Computed values

| crystal | symmetry | case | functional | result | observed |
|---|---|---|---|---|---|
| C6H22Cl4N2Sn | P-1 | - | r2SCAN+D3(BJ) | lattice constant a 6.569 Å; b lattice parameter 7.237 Å; c-axis length 8.162 Å; mass per unit volume 1.760 g/cm^3; average nearest-neighbor distance ⟨dNN⟩ 1.231 Å | a = 6.616, b = 7.37, c = 8.456 Å (single crystal, 297 K, single-crystal X-ray diffraction, on the paper's own axes) |
| AgScSrTe3 | Cmcm | - | DFT (PBEsol) | mean atomic volume 28 Å³ per atom | - |
| NiPd3Ge4 | Pm | - | MACE-MPA-0 (machine-learned potential) | frequency of the lowest Γ-point optical mode (negative values denote imaginary frequencies) 78.45 cm^-1 | - |
| ScCr4C4 | I4/m | at 2 GPa | mTASK | electronic DOS in a window of about ±0.2 eV centered on the Fermi energy 0.670 states/eV per atom | - |